Simulation summary

| crystal | case | functional | volume per atom [Å³ per atom] | lab value |
|---|---|---|---|---|
| tetragonal perovskite barium titanium oxide | - | r2SCAN+SOC | 13.0 | volume 12.81 Å³/atom (298 K, diffraction) |
| rutile titania | +2% uniaxial strain along [001] | GGA-PBE | 10.7 | unstrained TiO2 (P42/mnm): volume 10.41 Å³/atom (diffraction) |